According to r2SCAN, SrSc<sub>2</sub>B<sub>2</sub>O<sub>7</sub> (R32, #155) has a density of 2.591 g/cm³, a mean distance to the nearest neighbour of 1.605 Å, a lattice constant a of 5.136 Å, a lattice constant c of 26.19 Å and a mean distance from the Sr site to its 6 nearest neighbours of 2.554 Å.

According to PBEsol, Ge2SnTiO6 (P4mm) has a density of 5.271 g/cm³, a mean distance to the nearest neighbour of 1.974 Å, a lattice constant a of 3.750 Å, a lattice constant c of 9.136 Å and a mean distance from the Ge site to its first shell of neighbours of 2.679 Å.

Experimentally, Rh (Fm-3m) has a density of 12.41 g/cm³ (wrought metal) and a = 3.8 Å (cubic close packed, electrolytically deposited). According to PBEsol, elemental rhodium (Rh) has a density of 12.63 g/cm³, a mean distance to the nearest neighbour of 2.675 Å, a lattice constant a of 3.783 Å and a mean distance from the Rh site to its 12 nearest neighbours of 2.675 Å.

According to r2SCAN, CePbCuO<sub>4</sub> (I4mm, #107) has a density of 7.762 g/cm³, a mean distance to the nearest neighbour of 2.164 Å, a lattice constant a of 3.882 Å, a lattice constant c of 13.48 Å and a mean distance from the Pb site to its 8 nearest neighbours of 2.832 Å.

According to PBE, Na<sub>3</sub>PSe<sub>3</sub> (P2<sub>1</sub>3, #198) has a density of 3.110 g/cm³, a mean distance to the nearest neighbour of 2.613 Å, a lattice constant a of 8.961 Å and a mean distance from the P site to its 3 nearest neighbours of 2.309 Å.

Measurements on Si3N4 (Fd-3m) find a density of 3.93 g/cm³ (γ, powder, X-ray density, X-ray diffraction) and a = 7.738 Å (γ, spinel). According to PBEsol, cubic trisilicon tetranitride has a density of 4.013 g/cm³, a mean distance to the nearest neighbour of 1.806 Å, a lattice constant a of 7.744 Å and a mean distance from the Si site to its first shell of neighbours of 1.854 Å.

As measured, Ti (β (bcc), Im-3m) at ambient pressure has a density of 4.35 g/cm³. According to PBE, body-centered cubic titanium (pressure: 2 GPa) has a density of 4.694 g/cm³, a mean distance to the nearest neighbour of 2.802 Å and a shortest distance from Ti to another atom of 2.802 Å.

According to PBEsol, L12 Ni3Fe (Pm-3m) (+3% biaxial strain in the (001) plane) has a density of 8.878 g/cm³, a mean distance to the nearest neighbour of 2.460 Å, a shortest distance from Ni to its first shell of neighbours of 2.460 Å, a longest distance from Ni to its first shell of neighbours of 2.539 Å and a strain normal to the (001) plane of -3.528 %.

In experiments on YAlO3 (Pnma), the density is 5.37 g/cm³ (298 K, Ce-activated). At the PBE level, YAlO3 (R-3c) shows a density of 5.251 g/cm³, a mean distance to the nearest neighbour of 1.976 Å, a lattice constant a of 5.306 Å, a lattice constant c of 12.75 Å and a mean distance from the Y site to its 6 nearest neighbours of 2.448 Å.

Experimentally, CsPbI3 (Pm-3m) has a = 6.289 Å (cubic perovskite). According to r2SCAN, cubic caesium lead triiodide has a density of 4.679 g/cm³, a mean distance to the nearest neighbour of 3.437 Å, a lattice constant a of 6.348 Å and a mean distance from the I site to its 2 nearest neighbours of 3.174 Å.

According to PBEsol, LaReZn<sub>2</sub> (P4/mmm, #123) has a density of 10.39 g/cm³, a mean distance to the nearest neighbour of 2.639 Å, a lattice constant a of 3.391 Å, a lattice constant c of 6.336 Å and a mean distance from the Re site to its 8 nearest neighbours of 2.678 Å.

According to PBEsol, fluoroperovskite caesium calcium fluoride (biaxially strained by +2% in the (001) plane) has a density of 4.103 g/cm³, a mean distance to the nearest neighbour of 2.442 Å, a shortest distance from Ca to its first shell of neighbours of 2.222 Å, a longest distance from Ca to its first shell of neighbours of 2.288 Å and a strain normal to the (001) plane of -0.932 %.

At the PBE level, ordered CdSe<sub>0.5</sub>Te<sub>0.5</sub> (P3m1, #156) shows a density of 5.413 g/cm³, a mean distance to the nearest neighbour of 2.735 Å, a lattice constant a of 4.536 Å, a lattice constant c of 7.427 Å and a mean distance from the Cd site to its 4 nearest neighbours of 2.782 Å.

According to PBE, SrLa<sub>4</sub>HgSe<sub>8</sub> (I-4, #82) has a density of 6.384 g/cm³, a mean distance to the nearest neighbour of 2.984 Å, a lattice constant a of 9.071 Å, a lattice constant c of 9.329 Å and a mean distance from the Sr site to its 8 nearest neighbours of 3.193 Å.

At the r2SCAN level, SnSi<sub>13</sub> (R3, #146) shows a density of 2.731 g/cm³, a mean distance to the nearest neighbour of 2.367 Å, a lattice constant a of 10.32 Å, a lattice constant c of 9.561 Å and a mean distance from the Sn site to its 4 nearest neighbours of 2.563 Å.

According to rev-vdW-DF2, ordered Sn<sub>2.5</sub>Ge<sub>0.5</sub>C<sub>2</sub> (R3m, #160) has a density of 6.450 g/cm³, a mean distance to the nearest neighbour of 2.245 Å, a lattice constant a of 3.670 Å, a lattice constant c of 47.28 Å and a mean distance from the Sn site to its first shell of neighbours of 2.226 Å.

At the r2SCAN level, In<sub>2</sub>GaB<sub>2</sub>P<sub>5</sub> (R3m, #160) shows a density of 4.207 g/cm³, a mean distance to the nearest neighbour of 2.175 Å, a lattice constant a of 3.720 Å, a lattice constant c of 47.01 Å and a mean distance from the B site to its 4 nearest neighbours of 2.162 Å.

According to PBE, InAl<sub>2</sub> (P-3m1, #164) has a density of 4.578 g/cm³, a mean distance to the nearest neighbour of 2.929 Å, a lattice constant a of 3.055 Å, a lattice constant c of 7.573 Å and a mean distance from the In site to its 12 nearest neighbours of 3.122 Å.

At the r2SCAN level, In2GaP2Sb (Imm2) shows a density of 5.030 g/cm³, a mean distance to the nearest neighbour of 2.478 Å, a lattice constant a of 4.230 Å, a lattice constant b of 12.57 Å, a lattice constant c of 5.999 Å and a mean distance from the P site to its 4 nearest neighbours of 2.522 Å.

Experimentally, Rb2MnS2 (Ibam) has a = 7.119, b = 13.14, c = 6.295 Å (diffraction, on the paper's own axes). At the PBE level, Rb<sub>2</sub>MnS<sub>2</sub> (Ibam, #72) shows a density of 3.163 g/cm³, a mean distance to the nearest neighbour of 2.819 Å, a lattice constant a of 7.136 Å, a lattice constant b of 13.29 Å, a lattice constant c of 6.422 Å and a mean distance from the S site to its 2 nearest neighbours of 2.449 Å.

Measurements on BaSnS3 (monoclinic) find a density of 4.14 g/cm³ (experimental). According to PBE, BaSnS<sub>3</sub> (Imma, #74) has a density of 4.485 g/cm³, a mean distance to the nearest neighbour of 2.701 Å, a lattice constant a of 7.071 Å, a lattice constant b of 10.08 Å, a lattice constant c of 7.317 Å and a mean distance from the S site to its 2 nearest neighbours of 2.595 Å.

According to r2SCAN, MgLaLuO4 (I4mm) has a density of 7.602 g/cm³, a mean distance to the nearest neighbour of 2.054 Å, a lattice constant a of 3.815 Å, a lattice constant c of 12.07 Å and a mean distance from the Lu site to its first shell of neighbours of 2.205 Å.

At the PBEsol level, PbSi<sub>4</sub>CGe<sub>4</sub> (Cm, #8) shows a density of 5.132 g/cm³, a mean distance to the nearest neighbour of 2.248 Å, a lattice constant a of 12.93 Å, a lattice constant b of 3.784 Å, a lattice constant c of 9.442 Å and a β of the conventional cell of 119.3 °.

At the PBEsol level, ordered In<sub>0.25</sub>Ga<sub>0.25</sub>Al<sub>0.5</sub>Sb<sub>0.25</sub>As<sub>0.75</sub> (Amm2) shows a density of 4.742 g/cm³, a mean distance to the nearest neighbour of 2.497 Å, a lattice constant a of 4.166 Å, a lattice constant b of 8.354 Å, a lattice constant c of 11.77 Å and a mean distance from the Sb site to its 4 nearest neighbours of 2.635 Å.